HfGe2TiO8 (Pmm2) by PBE+D3(BJ) → V/N 11 A^3/atom
TaSi4CGe4 (R3m) by PBEsol → V/N 20 A^3/atom
Ga2NP (P3m1) by SevenNet-l3i5 (machine-learned potential) → V/N 16 A^3/atom
In3GaTeSe3 (P3m1) by PBE+D3 → V/N 30 A^3/atom
CsInCl2 (Cmcm) by r2SCAN → V/N 36 A^3/atom
Rb2AgCrF6 (Fm-3m), uniaxially strained by -2% along [110] by PBE → V/N 17 A^3/atom
Sc2GaAlO6 (Cm), uniaxially strained by -0.5% along [100] by PBEsol → V/N 11 A^3/atom
Ga3AlN4 (P3m1), uniaxially strained by -1% along [0001] by GFN1-xTB (tight binding) → V/N 13 A^3/atom
lead zirconium oxide (P4mm) by PBEsol → V/N 14 A^3/atom; vs experimental value: PbZrO3 (Pbam): volume 14.27 Å³/atom (100 K, diffraction)
Fe6GaBi (P-6m2) by PBE → V/N 14 A^3/atom
wurtzite zinc(II) sulfide (P63mc), wurtzite starting geometry by PET-OMAD-S (machine-learned potential) → V/N 19 A^3/atom; vs experimental value: volume 19.81 Å³/atom (diffraction)
Co2RuSi6 (P-3m1) by PBEsol → V/N 13 A^3/atom
WMoO6 (Cmmm) by r2SCAN → V/N 15 A^3/atom
Hf3SiO8 (Immm), -1.5% biaxial strain in the (100) plane by r2SCAN → V/N 11 A^3/atom
ilmenite-type zinc tin trioxide (R-3) by PET-OMat-S (machine-learned potential) → V/N 12 A^3/atom
ZnSc2O4 (Fd-3m), under biaxial strain of +1% in the (001) plane by PBEsol → V/N 12 A^3/atom
Li2CdSiSe4 (I-4), -1.2% biaxial strain in the (001) plane by PBEsol → V/N 24 A^3/atom
galena (lead sulphide) (Fm-3m) by PW91 → V/N 27 A^3/atom; vs experimental value: volume 26.06 Å³/atom (250 K, diffraction)
Li2SrNb2O7 (I4/mmm), +2% biaxial strain in the (001) plane by PBEsol → V/N 12 A^3/atom; vs experimental value: unstrained Li2SrNb2O7 (I4/mmm): volume 11.76 Å³/atom (diffraction)
Nb3CrN4 (Imm2), 6 GPa by r2SCAN → V/N 10 A^3/atom
RuNiSi4 (R-3m), 9 GPa by r2SCAN → V/N 13 A^3/atom
ZrWS4 (P2/m), 0.5 GPa by GFN1-xTB (tight binding) (remark: doubtful: it relaxed to a cell whose proportions differ from the given one's by over 8%) → V/N 19 A^3/atom
HfReSi (P-62m) by PET-OMat-S (machine-learned potential) → V/N 16 A^3/atom
CaAgAs (P-62m), under biaxial strain of -0.8% in the (0001) plane by PET-MAD-S 1.6 (machine-learned potential) → V/N 21 A^3/atom; vs experimental value: unstrained CaAgAs (P-62m): volume 21.32 Å³/atom (diffraction)
CdHg2Te3 (Imm2) by RPBE → V/N 37 A^3/atom
GaY2BAs4 (Pm) by PBEsol → V/N 22 A^3/atom
cubic perovskite caesium cadmium fluoride (Pm-3m) by PBEsol → V/N 18 A^3/atom
Ta5VC6 (P-3m1) by PBE → V/N 11 A^3/atom
GeVCSn (P3m1) by PBEsol → V/N 18 A^3/atom
sodium bismuthate(V) (R3c), initially R3c by PBEsol → V/N 13 A^3/atom; vs experimental value: NaBiO3 (R-3): volume 14.30 Å³/atom (diffraction)
KZn4As3 (P4/mmm) by r2SCAN → V/N 22 A^3/atom
GeSiO4 (P21/c) by rigid-ion Morse (force field) → V/N 9 A^3/atom